Simulation summary

AuGa in Pnma | HSE (remark: doubtful: it relaxed to a cell whose proportions differ from the given one's by over 8%) | V/N: 17.7 Å³ per atom; vs experiment: volume 17.14 Å³/atom (diffraction)
rhombohedral Bi in R-3m | r2SCAN-L (remark: doubtful) | electronic density of states near the Fermi level (within about 0.4 eV): 0.160 states/eV per atom
ordered Hg0.25Zn0.75S in Cm, under an applied pressure of 0.5 GPa | r2SCAN+D3(BJ)-ATM | V/N: 20.7 Å³ per atom
I2Br in C2 | rVV10 | calculated band-gap energy: 0.89 eV
CaYPt2 in P4/mmm | OFR2 | ΔEf: -1.07 eV per atom
Ti2Cu3 in C2/m | GGA-PBEsol | ΔEf: -0.05 eV per atom; vs experiment: Ti2Cu3 (P4/nmm): formation enthalpy -46.8 kJ/mol, or -0.09701 eV/atom (calorimetry)
Au2AlGaSSe3 in P1 | GGA-PBEsol | polycrystalline shear wave velocity: 1.492 km/s | Debye temperature ΘD from the average sound velocity: 176.7 K | harmonic average of the effective mass of holes over crystal directions: 0.456 mₑ
Li2HgGeS2Te2 in C2 | r²SCAN | Debye temperature ΘD from the average sound velocity: 202.5 K